- B2 CoFe: DFT-r2SCAN compression modulus 201 GPa [measured: bulk modulus 188 GPa (300 K)]